DFT results

rVV10 run on NbTe4W (space group P-6m2) finished: elastic constant C33 = 47.05 GPa, elastic constant C44 = 14.52 GPa
DFT (PBE) run on NdS (space group Fm-3m) finished: density of states within about 0.2 eV of the Fermi level = 1.823 states/eV per atom, mean Fermi velocity = 1.300 10⁵ m/s, spin polarisation near the Fermi level = 84.45 %, largest spin moment on one atom = 3.361 μB
SevenNet-l3i5 (machine-learned potential) run on Au2InN (space group P4/mmm) (remark: doubtful: it relaxed to a cell whose proportions differ from the given one's by over 8%) finished: elastic constant C11 = 156.9 GPa, elastic constant C12 = 54.54 GPa, elastic constant C13 = 22.03 GPa, elastic constant C33 = 61.60 GPa, elastic constant C44 = -8.12 GPa
HSE06 hybrid DFT run on GeSe2Sn, two-dimensional structure, strained +2.4% along both in-plane axes finished: computed smallest direct gap = 1.794 eV
DFT (PBEsol) run on CoMnNi3Pt3 (space group P-4m2), -0.75% (001) biaxial strain finished: density of states within about 0.2 eV of the Fermi level = 1.325 states/eV per atom, spin polarisation near the Fermi level = -47.73 %, largest spin moment on one atom = 3.033 μB
DFT (PBEsol) run on N3TiZr2 (space group P-3m1) finished: density of states within about 0.2 eV of the Fermi level = 0.340 states/eV per atom
r2SCAN meta-GGA run on GeSb2Se4 (space group R-3m) finished: density = 6.170 g/cm³, mean distance to the nearest neighbour = 2.770 Å, lattice constant a = 3.944 Å, lattice constant c = 37.88 Å, mean distance from the Se site to its 6 nearest neighbours = 2.906 Å
revPBE run on tin dioxide (space group P4_2/nmc) finished: volume = 12.1 Å³/atom; vs lab value: SnO2 (P42/mnm): volume = 11.92 Å³/atom (diffraction)